compound & space group & system & experimental value & method & remark & result \\
\hline
HfSnSeS3 & - & sheet, +1.6% uniaxial strain in its plane, at right angles to a shortest lattice vector, other dimensions held & - & HSE & - & electron affinity 6.11 eV \\
low clinoenstatite MgSiO$_{3}$ & - & - & volume 10.61 Å³/atom (diffraction) & rigid-ion Morse (force field) & - & mean atomic volume 10.7 Å³ per atom \\
ordered SrHf$_{0.5}$Ti$_{0.5}$O$_{3}$ & P4/mmm & +1% uniaxial deformation along [100] & - & SevenNet-0 (machine-learned potential) & - & elastic strain energy 0.977 meV atom⁻¹; applied uniaxial stress (σ > 0 for tension) 2.346 GPa \\
Cu$_{3}$In$_{5}$ & Pm & biaxially strained by -1% in the (001) plane & - & GGA-PBE & - & calculated band gap 0.00 eV \\
β-Y$_{2}$Si$_{2}$O$_{7}$ & - & - & a = 6.9, b = 8.98, c = 4.72 Å (on the paper's own axes), density 4.02 g/cm³ (β, theoretical (X-ray) density) & GGA-PBEsol & - & unit cell dimension a 6.858 Å; b 8.965 Å; c lattice constant 4.737 Å; volumetric mass density 4.030 g/cm3; mean nearest-neighbour (NN) spacing 1.745 Å; conventional unit-cell parameter β 101.8 deg \\
Ti$_{2}$CrPt & Fm-3m & - & - & r²SCAN & without LO-TO splitting & highest-frequency Γ mode without LO–TO splitting 282 cm-1 \\
WMo6C7 & P-6m2 & - & - & r²SCAN & - & density of states within about 0.4 eV of the Fermi energy 0.199 states/eV per atom \\
ordered W$_{0.5}$Mo$_{0.5}$N & P3m1 & - & - & r²SCAN & doubtful & mean carrier speed at the Fermi energy 3.313 10⁵ m/s \\
HfZr$_{2}$N$_{3}$ & I4/mmm & - & - & GGA-PBE & - & formation energy -1.74 eV per atom \\
La$_{3}$AlO$_{6}$ & Cm & - & - & MACE-MPA-0 (machine-learned potential) & - & Voigt–Reuss–Hill shear modulus 52.53 GPa; Young's modulus (Voigt–Reuss–Hill average) 133.4 GPa; Poisson's ratio (Hill) 0.270; longitudinal wave speed c$_{L}$ in a polycrystal 5.260 km s⁻¹; polycrystalline shear wave velocity 2.952 km s⁻¹; Θ$_{D}$ (elastic) 397.8 K \\
YSn3 & Pm-3m & - & - & r²SCAN & without LO-TO splitting & highest-frequency Γ mode without LO–TO splitting 147 cm-1 \\
IrRh & P4/mmm & - & - & GGA-PBE & without LO-TO splitting & highest-frequency Γ mode without LO–TO splitting 206 cm-1 \\
MgTiAgTl & F-43m & - & - & GGA-PBE & without LO-TO splitting & highest-frequency Γ mode without LO–TO splitting 210 cm-1 \\
Pt2Ni2GeSi3 & Pm & +1% uniaxial strain along [010] & - & GGA-PBEsol & - & unit cell dimension a 5.367 Å; b 3.510 Å; c lattice constant 5.821 Å; volumetric mass density 10.06 g/cm3; mean nearest-neighbour (NN) spacing 2.328 Å; min. Ge–1NN distance 2.347 Å \\
SnPtS$_{4}$ & P-3m1 & under biaxial strain of +2.25% in the (0001) plane, other dimensions fixed & - & mBJ & - & calculated band gap 1.10 eV \\
Hg$_{2}$BiI & P3m1 & - & - & SevenNet-0 (machine-learned potential) & without LO-TO splitting & highest-frequency Γ mode without LO–TO splitting 89 cm-1 \\
pyrite-type HAlO$_{2}$ & - & uniaxially strained by +2.4% along [001], zero transverse strain & - & SCAN & - & conduction-band effective mass 0.37 m_0 \\
ordered ZnS$_{0.5}$Se$_{0.5}$ & R3m & - & - & SevenNet-0 (machine-learned potential) & - & Voigt–Reuss–Hill shear modulus 25.88 GPa; Young's modulus (Voigt–Reuss–Hill average) 68.46 GPa; second-order elastic constant C$_{11}$ 104.5 GPa; second-order elastic constant C$_{12}$ 46.59 GPa; second-order elastic constant C$_{13}$ 40.99 GPa; second-order elastic constant C$_{33}$ 114.1 GPa \\
PdNi$_{3}$Ge$_{4}$ & Pm & uniaxially strained by -2.4% along [100], zero transverse strain & - & GGA-PBE & - & mean nearest-neighbour (NN) spacing 2.380 Å; min. Ni–1NN distance 2.315 Å; distance from nickel to the furthest atom in its first coordination sphere 2.885 Å \\
MnPd$_{2}$Sb & P4/mmm & P4/mmm site ordering, fraction of unlike pairs = 33% & MnPd2Sb (Fm-3m): ordered moment 4.4 μB (for Mn, magnetic and neutron diffraction study) & GGA-PBE & - & density of states within about 0.4 eV of the Fermi energy 0.481 states/eV per atom; DOS spin polarization near E$_{F}$ -8.81 %; largest single-site spin moment (m$_{max}$) 3.866 Bohr magnetons; configurational energy (Fm-3m ordering taken as zero) 63.67 meV atom⁻¹ \\
LiCaMg$_{2}$ & P4/mmm & biaxially strained by +1.2% in the (001) plane & - & MACE-MPA-0 (machine-learned potential) & - & elastic strain energy 0.591 meV atom⁻¹; ⟨σ$_{∥}$⟩ (tension positive) 0.306 GPa \\
GeSi$_{2}$N$_{4}$ & Pm & - & - & GFN1-xTB (tight binding) & - & harmonic mean of the directional hole effective masses 1.976 m_0 \\
VCl$_{2}$I$_{2}$ & Cmmm & lattice parameters set to TaCl$_{2}$I$_{2}$ values & - & r²SCAN+D3(BJ) & - & mean nearest-neighbour (NN) spacing 2.428 Å; average distance from the V site to its 2 nearest neighbors 2.214 Å \\
ordered GaP$_{0.5}$As$_{0.5}$ & R3m & R3m site ordering, fraction of unlike pairs = 12% & - & PBEsol+D3(BJ) & doubtful: it includes the strain energy of another functional's geometry & formation energy -0.25 eV per atom \\